We ran GGA-PBEsol on MgCd3Mn4O8 in P3m1, #156 (remark: not the ground state) and found that its formation energy is -1.3 eV per atom.

We ran SevenNet-l3i5 (machine-learned potential) on TiNiIn in Amm2, #38 (remark: without LO-TO splitting) and found that its highest zone-center phonon is 332 cm⁻¹.

We ran LDA on WMo3N4 in P3m1 (-1.6% biaxial strain in the (0001) plane) and found that its density of states within about 0.4 eV of the Fermi level is 0.377 states/eV per atom, its energy relative to the unstrained cell is 12.68 meV/atom and its mean in-plane stress, positive in tension is -13.42 GPa.

When Co2Ni in Cm, #8 is calculated with LDA, the density of states within about 0.2 eV of the Fermi level is 0.958 states/eV per atom, the spin polarisation near the Fermi level is -68.80 % and the largest spin moment on one atom is 1.700 μB.

We ran GGA-PBEsol on Ta2B in I4/mcm and found that its volume is 13 Å³ per atom. As measured, Ta2B (I4/mcm) has a volume of 13.56 Å³/atom (diffraction).

We ran GFN1-xTB (tight binding) on HfTi7N4 in Imm2, #44 (+2.25% [010]/[001] shear strain) and found that its energy relative to the unstrained cell is -58.61 meV/atom and its shear stress is -5.809 GPa.

When a nanosheet of Ge2SbScSe5 (biaxially strained in plane by -2%) is calculated with PET-OMAD-S (machine-learned potential), the energy relative to the unstrained cell is 4.927 meV/atom and the mean in-plane stress, positive in tension is -2.746 N/m.

We ran r²SCAN on a nanosheet of NiH2O2 and found that its height between the outermost atoms is 3.942 Å, its lattice constant a is 3.103 Å and its mean distance from the Ni site to its 6 nearest neighbours is 2.056 Å.

We ran optB88-vdW on tetragonal lead titanate in P4mm, #99 and found that its computed band gap is 1.9 eV.

When SnSi5C4Ge2 in P3m1, #156 (-1.5% equibiaxial strain in (10-10)) is calculated with GGA-PBE (remark: doubtful), the energy relative to the unstrained cell is 5.993 meV/atom.

When Ca3CTe in Pm-3m, #221 is calculated with GGA-PBEsol, the formation energy is -0.6 eV per atom.

When Zr3Ag in Pm-3m (-0.5% biaxial strain in the (001) plane) is calculated with EAM (force field) (remark: without LO-TO splitting), the highest zone-center phonon is 199 cm⁻¹.

We ran GGA-PBEsol on FePtMn2 in F-43m, #216 and found that its formation energy is 0.1 eV per atom.

When NbWSe3Te in P3m1, #156 (+1.5% equibiaxial strain in (0001)) is calculated with PBE+D3(BJ), the density of states within about 0.2 eV of the Fermi level is 0.595 states/eV per atom, the energy relative to the unstrained cell is 4.800 meV/atom and the mean in-plane stress, positive in tension is 2.645 GPa.

We ran SevenNet-0 (machine-learned potential) on TiPb2TaO6 in Fm-3m, #225 and found that its shear modulus (Hill average) is 72.79 GPa, its Young's modulus (Hill average) is 191.8 GPa, its elastic constant C11 is 293.3 GPa, its elastic constant C12 is 116.3 GPa, its elastic constant C44 is 63.86 GPa and its Poisson's ratio (Hill average) is 0.318.

When MgSnO2 in P4mm, #99 is calculated with rev-vdW-DF2, the lattice constant a is 3.930 Å, the lattice constant c is 13.64 Å, the density is 4.139 g/cm³ and the mean distance to the nearest neighbour is 2.102 Å.

When CoPd3Ni2 in Amm2, #38 (+3% equibiaxial strain in (001)) is calculated with LDA, the density of states within about 0.2 eV of the Fermi level is 1.526 states/eV per atom, the spin polarisation near the Fermi level is -77.52 % and the largest spin moment on one atom is 2.043 μB.

When W2SSe3 in P-3m1, #164 is calculated with GFN1-xTB (tight binding), the computed band gap is 1.1 eV.

When Lu4MnGa12 in Im-3m is calculated with GGA-PBE, the largest spin moment on one atom is 2.250 μB.

When Al2Cu in P4/mmm is calculated with GGA-PBE, the computed band gap is 0.0 eV. Experimentally, Al2Cu (Al2Cu type, I4/mcm) has a band gap of 0 eV (a metal, no gap).

When SnSSe in R3m, #160 (using the MoSSe cell parameters) is calculated with optB88-vdW, the density of states within about 0.2 eV of the Fermi level is 0.674 states/eV per atom and the mean Fermi velocity is 6.191 10⁵ m/s.

When Pt2Hg2O7 in Fd-3m, #227 is calculated with GGA-PBE, the volume is 13 Å³ per atom.

We ran SevenNet-l3i5 (machine-learned potential) on Lu2Ge2O5 in P-3m1 (at 8 GPa) and found that its volume is 13 Å³ per atom.

When SnSi4CGe4 in R3m, #160 (at p = 3 GPa) is calculated with LDA (remark: doubtful), the density of states within about 0.2 eV of the Fermi level is 0.131 states/eV per atom.